DFT results

According to PBEsol+D3, Pb2CdI6 (P-31m) (at 6 GPa) has a volume per atom of 31.4 A^3/atom.
At the hybrid DFT (HSE06) level, ordered Cd0.25Hg0.25Zn0.5S (Cm, No. 8) (external pressure of 4 GPa) shows a volume per atom of 21.5 A^3/atom.
According to PET-OMat-S (machine-learned potential), ordered Na0.5Li1.5BF5 (C2/m, No. 12) ((001) plane strained biaxially by +0.5%) has a volume per atom of 11.4 A^3/atom.
According to hybrid DFT (HSE06), RuCoPbO6 (P312, No. 149) (external pressure of 8 GPa) has a volume per atom of 10.5 A^3/atom.
At the PET-OMat-S (machine-learned potential) level, Ti2CN (I4_1/amd, No. 141) shows a volume per atom of 9.9 A^3/atom.
According to rMS-RPBEl, CuAu-ordered CuAlSe2 (P-4m2) has a volume per atom of 22.0 A^3/atom. Experiment gives CuAlSe2 (I-42d) a volume of 21.54 Å³/atom (diffraction).
At the SOGGA level, MnFe2Al3 (P4/mmm, No. 123) shows a volume per atom of 11.8 A^3/atom.
At the SevenNet-0 (machine-learned potential) level, Zr2N (I4_1/amd, No. 141) shows a volume per atom of 16.8 A^3/atom.